DFT results

Crystal; Space group; Case; measured; Theory; Remark; Result
TlSe; P63/mmc; -; TlSe (I4/mcm): formation enthalpy -61.3 kJ/mol (298 K); PBE+D3(BJ); doubtful: it includes the strain energy of another functional's geometry; enthalpy of formation -0.15 eV/atom
NaNbWO6; R3; vanadium-for-W substitution, 1 of 4 replaced; -; PBE; doubtful; "total spin magnetic moment of the cell 0.324 Bohr magnetons; largest on-site spin moment 0.021 Bohr magnetons"
SiGe; P1; -; -; MACE-MPA-0 (machine-learned potential); doubtful; alloy formation energy referenced to the R-3 phases of germanium and silicon 40.90 meV atom⁻¹
Mg4Cd4S4Te3Se; Imm2; -; -; PBEsol; -; computed VBM–CBM gap 0.94 eV
Cd2ZnS2Se; P3m1; -; -; RPBE; -; "computed largest Eg near the Fermi energy 1.168 eV; computed energy gap between occupied and unoccupied states 1.168 eV"
SrCa3Zn2N4; Amm2; -; -; PBEsol; -; enthalpy of formation -0.75 eV/atom
beta-NaAlO2; -; (010)-oriented surface, 10.6 Å thick film; -; HSE06@PBE; -; computed min. direct gap 4.681 eV
PdNiGeSi; Pmc21; Cu-for-Ni substitution (Cu_Ni), 1 of 8 replaced; -; SevenNet-0 (machine-learned potential); -; substitution energy E_sub 0.81 eV
AlSb; I-4m2; neutral Al vacancy defect (Vac_Al), biaxial ε∥ = +1.6% on (001), 54 atoms/cell; undoped AlSb (F-43m): band gap 1.63 eV (300 K, bulk); PBE; doubtful: the moment doesn't fit the electron count, so bands are partly filled on this k-mesh; "computed largest Eg near the Fermi energy 0.812 eV; computed energy gap between occupied and unoccupied states 0.000 eV"
FeGa3; P42/mnm; -; volume 16.12 Å³/atom (diffraction); PET-OMat-S (machine-learned potential); -; V/N 16.1 Å^3/atom
HfCo2; Fd-3m; neutral antisite Co on the Hf sublattice (Co_Hf), 24 atoms per supercell; -; BLYP; -; "N(E) within ~0.4 eV of EF 1.335 states/eV per atom; spin polarisation in the vicinity of the Fermi level -28.62 %; total spin magnetic moment of the cell 8.674 Bohr magnetons; largest on-site spin moment 0.964 Bohr magnetons"
FePtSi2; P21; (001)-oriented surface, 4.7 Å thick film; -; HSE06; doubtful: the step to a band edge, which was taken from another method's bands, may not hold here; ionization potential 5.25 eV
SrPbHf2O6; I-42m; (100)-oriented surface, 8.6 Å thick film; -; WC; -; EA 2.65 eV
InGaSSe; R3m; two-dimensional (2D) nanosheet, thickness 1 layer; -; HSE06@PBE; -; computed VBM–CBM gap 2.67 eV
Sc3Al2N5; C2/m; neutral Sc vacancy defect (Vac_Sc) (site 1 of 2), 30 atoms per supercell; -; PBE; -; "computed largest Eg near the Fermi energy 1.004 eV; computed energy gap between occupied and unoccupied states 0.000 eV"
Y2Sc2InN5; C2/m; (100)-oriented surface, 4.8 Å thick film; -; r2SCAN; -; computed VBM–CBM gap 0.00 eV
CdZnS2; R3m; (11-20)-oriented surface, 7.9 Å thick film; -; PW91; -; computed min. direct gap 2.139 eV
Cd4SO3; P-43m; -; -; PBE+D3(BJ); -; bulk modulus K 90 GPa
wurtzite ZnO; -; -; formation enthalpy -351 kJ/mol (hexagonal, 298 K); RPBE; doubtful: it includes the strain energy of another functional's geometry; enthalpy of formation -1.32 eV/atom
wurtzite ZnTe; P63mc; (11-20)-oriented surface, 4.3 Å thick film; ZnTe (P63mc): optical gap 3.13 eV (nanostructure, 1.5 nm, (11-20) face, UV-Vis absorption); BLYP; -; computed min. direct gap 3.159 eV
Mn2CoNiP2; P21/m; -; -; LDA; -; "N(E) within ~0.4 eV of EF 0.696 states/eV per atom; spin polarisation in the vicinity of the Fermi level -33.04 %; largest on-site spin moment 2.253 Bohr magnetons"
SnGe; P-3m1; (10-10)-oriented surface, d_slab = 7.4 Å, hydrogen termination; -; r2SCAN; -; surface energy γ relative to the bulk crystal and gas-phase H2 0.239 J/m²
Bi3SbSe3Te3; Pm; two-dimensional (2D) nanosheet, 2-layer-thick film; -; HSE06; -; EA 4.67 eV
umangite (Cu3Se2); -; -; -; r2SCAN; -; N(E) within ~0.2 eV of EF 0.858 states/eV per atom
TiSiC2; R3m; neutral Ti vacancy defect (Vac_Ti), 28 atoms per supercell; -; PBE; -; "total spin magnetic moment of the cell 2 Bohr magnetons; largest on-site spin moment 0.227 Bohr magnetons"
LaCrGe3; P63/mmc; -; ordered moment 1.4 μB (hexagonal perovskite, for Cr, 5 K, neutron powder diffraction); RPBE; -; "N(E) within ~0.4 eV of EF 0.418 states/eV per atom; spin polarisation in the vicinity of the Fermi level -8.79 %; largest on-site spin moment 1.748 Bohr magnetons"
2H-SiC; -; (11-20)-oriented surface, d_slab = 12.3 Å, hydrogen termination; -; LDA; doubtful: it includes the strain energy of another functional's geometry; surface energy γ relative to the bulk crystal and gas-phase H2 -0.148 J/m²
ReSSe; P-1; two-dimensional (2D) nanosheet, thickness 1 layer; -; rev-vdW-DF2; -; EA 4.04 eV
Pt2PbO4; P-1; -; -; LDA; doubtful; N(E) within ~0.4 eV of EF 0.296 states/eV per atom
MgZnGeO4; Imma; -; -; SevenNet-l3i5 (machine-learned potential); -; enthalpy of formation -1.91 eV/atom
GaAlB2N4; R3m; Cd-for-Ga substitution (Cd_Ga), 1 of 4 replaced; -; PBEsol; doubtful; "total spin magnetic moment of the cell 0.357 Bohr magnetons; largest on-site spin moment 0.072 Bohr magnetons"
FeCo6; R-3; -; -; WC; -; total magnetic moment per atom 1.72 μB per atom